Computed values

crystal  theory  result  observed
CsCl-type osmium monosilicide  r²SCAN  volume per atom 12.7 Å³/atom  OsSi (P213): volume 13.22 Å³/atom (diffraction)
cadmium silicon diphosphide chalcopyrite  Boltzmann equation in r2SCAN  wave-like tunneling fraction of the lattice thermal conductivity at 300 K from the Boltzmann transport equation with r2SCAN 0.73 %; max/min LTC anisotropy at 300 K (DFT-r2SCAN + BTE) 1.10; minimum over directions of the lattice thermal conductivity κl at 300 K from r2SCAN Boltzmann transport 12.02 W m-1 K-1; r2SCAN Boltzmann-equation mean phonon linewidth relative to frequency at 300 K 0.82 %; average lattice thermal conductivity at 300 K from the Boltzmann transport equation with r2SCAN 12.82 W m-1 K-1; direction-averaged κL (r2SCAN, 300 K, 20 nm grains) 1.94 W m-1 K-1  thermal conductivity 13.6 W/(m K) (chalcopyrite, single crystal)